{"compound": "H3Cu2O3Cl", "space_group": "R-3m", "system": "(10-10) in-plane biaxial strain of +2.4%", "method": "MACE-MPA-0 (machine-learned potential)", "volume per atom [Å³ per atom]": 11.3, "experimental value": "unstrained H3Cu2O3Cl (R-3m): volume 10.50 Å³/atom (diffraction)"}
{"compound": "HgZnSe2", "space_group": "P63mc", "method": "PBEsol", "Hill shear modulus [GPa]": 19.15, "polycrystalline Young's modulus (Hill) [GPa]": 51.58, "C11 [GPa]": 78.91, "C12 [GPa]": 44.27, "C13 [GPa]": 39.75, "C33 [GPa]": 101.0}
{"compound": "InGa5P6", "space_group": "Cm", "system": "(001) in-plane biaxial strain of +1.5%", "method": "PBE", "volume per atom [Å³ per atom]": 22.1}
{"compound": "FePtNi2", "space_group": "Pmmm", "system": "+1.6% equibiaxial strain in (001), other strain components zero", "method": "r²SCAN", "electronic density of states near the Fermi level (within about 0.2 eV) [states/eV per atom]": 0.804, "average Fermi velocity [10⁵ m/s]": 3.303, "spin polarisation of the electronic states near the Fermi level [%]": -61.48, "maximum atom-resolved spin moment [μB]": 3.183}
{"compound": "Be2Zn3S3Se2", "space_group": "R3m", "method": "WC", "m_h* (harmonic average over directions) [m₀]": 0.461}
{"compound": "Hf2VC3", "space_group": "C2/m", "system": "uniaxial strain ∥ [010]: -1%", "method": "PBE", "volume per atom [Å³ per atom]": 11.3}
{"compound": "Li3Cd", "space_group": "Fm-3m", "method": "PET-OMAD-S (machine-learned potential)", "Hill shear modulus [GPa]": 8.70, "polycrystalline Young's modulus (Hill) [GPa]": 23.31, "C11 [GPa]": 27.39, "C12 [GPa]": 22.75, "C44 [GPa]": 19.24, "ν_VRH": 0.340}
{"compound": "Mo2SSe3", "space_group": "P3m1", "system": "shear strain of +4.5% between the [1-100] and [11-20] directions", "method": "PET-OMAD-S+D3(BJ) (machine-learned potential)", "E_strain [meV per atom]": 8.384, "τ_shear [GPa]": 3.309}